Calculated properties

When SnPtS4 [P2/m] (-1% biaxial strain in the (001) plane) is calculated with PBE+D3(BJ), the longest distance from S to its first shell of neighbours is 2.573 Å and the strain normal to the (001) plane is 0.440 %.
We ran rVV10 on tetragonal SnGeO₂ [P4/nmm] (remark: without LO-TO splitting) and found that its highest zone-center phonon frequency is 506 cm⁻¹.
When L12 Pt3Ag [Pm-3m] is calculated with DFT (PBE) (remark: doubtful), the mean Fermi velocity is 3.805 10⁵ m/s.
When rhombohedral Cs₂LiLuCl₆ [R-3m] is calculated with r2SCAN meta-GGA, the calculated smallest direct gap is 5.877 eV.
When tetragonal Cr₂Fe₂C [P4/mmm] is calculated with DFT (PBE) (remark: doubtful), the density of states within about 0.2 eV of the Fermi level is 0.884 states/eV per atom.
We ran MACE-MPA-0 (machine-learned potential) on trigonal CoIr₃Ni₂Si₃ [P3m1] (remark: without LO-TO splitting) and found that its highest zone-center phonon frequency is 367 cm⁻¹.
We ran DFT (PBEsol) on orthorhombic WMo [Amm2] (under uniaxial strain of -0.75% in the [010] direction) and found that its density of states within about 0.2 eV of the Fermi level is 0.546 states/eV per atom, its energy relative to the unstrained cell is 1.228 meV/atom and its uniaxial stress, positive in tension is -3.134 GPa.
We ran DFT (PBE) on monoclinic Ag₂Cu₃NiSn₂ [Pm] and found that its formation energy is 0.02 eV per atom.
When rhombohedral BaCdF₄ [R-3m] is calculated with DFT (PBEsol), the bulk modulus is 79 GPa.
We ran r²SCAN+D3(BJ)-ATM on trigonal Ca₃Ag₃AsP₂ [P3] and found that its energy relative to the P-62m order with 67% unlike pairs is 1.809 meV/atom.
When hexagonal ThCu₂H₂ [P6/mmm] is calculated with r²SCAN+rVV10, the volume is 12.1 Å³ per atom.
When orthorhombic Co₂RuSi₆ [Immm] is calculated with DFT-LDA, the volume is 13.1 Å³ per atom.
We ran DFT (PBEsol) on rhombohedral In₂SbAl₂As₅ [R3m] (keeping the In₂GaAl₂As₅ lattice) and found that its density of states within about 0.2 eV of the Fermi level is 0.289 states/eV per atom.
We ran vdW-DF on cubic ZrCo₂ [Fd-3m] (keeping the ZrW₂ lattice) and found that its net magnetic moment is 0.65 μB per atom.
We ran DFT-LDA on tetragonal KLaZr₂O₆ [I-42m] (at 3 gigapascals) and found that its change in volume is -1.627 %.
When MgAl2S4 [Fd-3m] is calculated with DFT (PBEsol), the density is 2.621 g/cm³, the mean distance to the nearest neighbour is 2.413 Å, the lattice constant a is 10.15 Å and the mean distance from the Mg site to its 4 nearest neighbours is 2.409 Å.
When WMoO6 [P21/m] (+3% biaxial strain in the (001) plane) is calculated with PET-MAD-S 1.6 (machine-learned potential), the volume is 14.6 Å³ per atom.
When trigonal Mn₃PtCo₂Sb₃ [P3m1] is calculated with DFT-LDA, the density of states within about 0.2 eV of the Fermi level is 0.434 states/eV per atom, the spin polarisation near the Fermi level is 89.20 % and the largest spin moment on one atom is 3.547 μB.
We ran DFT-LDA on orthorhombic HfZr₂TiN₄ [Imma] (Imma ordering, 46% unlike pairs) (remark: doubtful: it includes the strain energy of another functional's geometry) and found that its formation energy is -2.14 eV per atom.
We ran MACE-MPA-0 (machine-learned potential) on monoclinic AuAgIn₃ [C2] and found that its lowest optical phonon at the zone centre (negative if imaginary) is 33.36 cm⁻¹.
When rhombohedral AuAgTl₆ [R-3m] is calculated with DFT (PBEsol) (remark: doubtful: it includes the strain energy of another functional's geometry), the formation energy is 0.14 eV per atom.
When hexagonal CoAg [P-6m2] (under uniaxial strain of -3% in the [11-20] direction) is calculated with PW91, the density of states within about 0.2 eV of the Fermi level is 0.979 states/eV per atom, the mean Fermi velocity is 3.428 10⁵ m/s, the spin polarisation near the Fermi level is -69.76 % and the largest spin moment on one atom is 1.827 μB.
We ran DFT (PBEsol) on WC-type NbN [P-6m2] (+2% uniaxial strain along [0001], other dimensions held) and found that its mean distance to the nearest neighbour is 2.230 Å, its shortest distance from N to its first shell of neighbours is 2.230 Å and its longest distance from N to its first shell of neighbours is 2.230 Å.
We ran DFT (PBE) on beta-Ge₃N₄ (under biaxial strain of +2% in the (0001) plane) (remark: without LO-TO splitting) and found that its highest zone-center phonon frequency is 831 cm⁻¹. Measurements on unstrained Ge3N4 (Fd-3m) find a highest zone-centre phonon of 854 cm⁻¹ (polycrystal, Raman).